DFT results

[r²SCAN] RhNiCuAl3 in Cmcm: formation energy = -0.51 eV per atom
[SevenNet-l3i5 (machine-learned potential)] ZrSiO4 in P4/mmm: formation energy = -2.32 eV per atom; vs experiment: ZrSiO4 (zircon, I41/amd): formation enthalpy -2033.4 kJ/mol (298 K)
[LDA] Ga2SeS in R3m: formation energy = -0.66 eV per atom
[r²SCAN] RuCo2Si6 in Immm: formation energy = -0.35 eV per atom
[PBE] Zn4GeSi3N8 in P-4: formation energy = -0.65 eV per atom
[PBEsol] Ti2MnCN2 in P3m1: formation energy = -1.17 eV per atom
[LAK] NbCrP in Pnma (remark: doubtful: it includes the strain energy of another functional's geometry): formation energy = -0.67 eV per atom
[optB88-vdW] WMoN2 in P-3m1: formation energy = -0.69 eV per atom
[PBE] K5Sr2As3 in I4/mmm: formation energy = -0.58 eV per atom
[PBE] Ti2HfMoC4 in P2/m: formation energy = -0.70 eV per atom
[r²SCAN+rVV10] CoPdSn4 in P4/mmm (remark: doubtful: it includes the strain energy of another functional's geometry): formation energy = -0.20 eV per atom
[PBEsol] SrLa2Sn3O9 in P-3m1: formation energy = -2.22 eV per atom
[PET-OMat-S (machine-learned potential)] Sn2Sc2Se5 in Cm: formation energy = -1.06 eV per atom
[PBEsol] YPtSn in F-43m: formation energy = -1.05 eV per atom
[PBE] AlN (remark: doubtful: it includes the strain energy of another functional's geometry): formation energy = -1.53 eV per atom; vs experiment: formation enthalpy -318 kJ/mol (298 K, Kubaschewski thermochemical tables)
[PBE] Mg2HgCo3O6 in P3m1: formation energy = -1.25 eV per atom